Computed values

Compound  Symmetry  Case  Theory  Remark  Result  experiment
tetragonal Cs3RbS2  #115  neutral Cs vacancy defect (VCs) (site 3 of 3), 24-site supercell  DD-PBE0  -  computed largest eigenvalue gap in the neighborhood of the Fermi level 2.922 eV; computed E_LUMO − E_HOMO 0.671 eV; net spin magnetization integrated over the cell 1 μ_B; maximum atom-resolved spin moment 0.216 μ_B  -
NaLi2AcP2  P-3m1  -  HSE06 hybrid DFT  -  computed largest eigenvalue gap in the neighborhood of the Fermi level 1.484 eV; computed E_LUMO − E_HOMO 1.484 eV  -
RbScO2  I-42d  Ti substituting for Sc, 1 in 8  r2SCAN+rVV10  -  computed largest eigenvalue gap in the neighborhood of the Fermi level 3.467 eV; computed E_LUMO − E_HOMO 0.620 eV  -
TiS2I2  -  nanosheet  HISS  -  computed largest eigenvalue gap in the neighborhood of the Fermi level 2.153 eV; computed E_LUMO − E_HOMO 2.153 eV  -
MgTe  P42/mnm  -  HSE06 hybrid DFT  -  computed largest eigenvalue gap in the neighborhood of the Fermi level 3.291 eV; computed E_LUMO − E_HOMO 3.291 eV  MgTe (F-43m): band gap = 3.5 eV (quoted in the Experimental column of Table 1)
monoclinic SrH4O2Cl2  #15  S substituting for Cl (SCl), 1 in every 8 substituted  r2SCAN+D3(BJ)  -  computed largest eigenvalue gap in the neighborhood of the Fermi level 3.783 eV  -
triclinic LiCl2  #2  neutral Cl vacancy defect (VCl) (1-fold site), 24-site supercell  HSE06 hybrid DFT  doubtful  computed largest eigenvalue gap in the neighborhood of the Fermi level 2.608 eV  -
rhombohedral Ga3Al4P2As5  #160  neutral Ga self-interstitial (Ga(i)), 56-site supercell  HSE06 hybrid DFT  -  computed largest eigenvalue gap in the neighborhood of the Fermi level 1.102 eV; computed E_LUMO − E_HOMO 0.000 eV  -